Calculated properties

1. Sc4Ge2Sb in No. 122: DFT (r2SCAN) computed Eg^SOC 0.00 eV
2. Ce2Rh2Tl in No. 127: DFT (r2SCAN) computed Eg^SOC 0.00 eV
3. AgBi2SnSe5 in No. 36: hybrid DFT (HSE06) computed Eg^SOC 0.00 eV
4. MnAu6In in No. 123: DFT (r2SCAN) computed Eg^SOC 0.00 eV
5. Sr4La2Bi3O2 in No. 139: r²SCAN+rVV10 computed Eg^SOC 0.00 eV
6. NiPd3Sn2 in Ibam: hybrid DFT (HSE06) computed Eg^SOC 0.00 eV
7. YCo6Sn6 in Immm: DFT (r2SCAN) computed Eg^SOC 0.00 eV
8. Ca4Sn5Ge2 in P2/m: DFT (r2SCAN) computed Eg^SOC 0.00 eV
9. Zr4IrBi2 in I4/mcm: DFT (r2SCAN) computed Eg^SOC 0.00 eV
10. CaAg2Sn2 in No. 12: DFT (r2SCAN) computed Eg^SOC 0.00 eV
11. Ta3Se8Br6 in No. 2: hybrid DFT (HSE06) computed Eg^SOC 0.00 eV
12. Yb3SiO in No. 62: hybrid DFT (HSE06) computed Eg^SOC 0.00 eV
13. Ba2PtGaO6 in No. 166: DFT (r2SCAN) computed Eg^SOC 0.00 eV
14. Ag2Te in P212121: hybrid DFT (HSE06) computed Eg^SOC 0.00 eV [measured: Ag2Te (P21/c): band gap 0.06 eV]
15. Sr2Ni3PdSn4 in P-4m2: DFT (r2SCAN) computed Eg^SOC 0.00 eV
16. YSc2Pt9 in P4/mmm: DFT (r2SCAN) computed Eg^SOC 0.00 eV